{"compound": "AgZn₂O₄B", "space_group": "P2₁/c", "method": "DFT (r2SCAN)", "bulk modulus [GPa]": 86}
{"compound": "chalcopyrite MgSiN2", "space_group": "I-42d", "method": "DFT (r2SCAN)", "bulk modulus [GPa]": 188, "expt.": "MgSiN2 (Pna21): bulk modulus 184 GPa (powder)"}
{"compound": "Zn₄Co₂Ti₅", "space_group": "Pbam", "method": "DFT (r2SCAN)", "bulk modulus [GPa]": 131}
{"compound": "K₂TeSe₃", "space_group": "P2₁/c", "method": "r2SCAN+rVV10", "bulk modulus [GPa]": 13}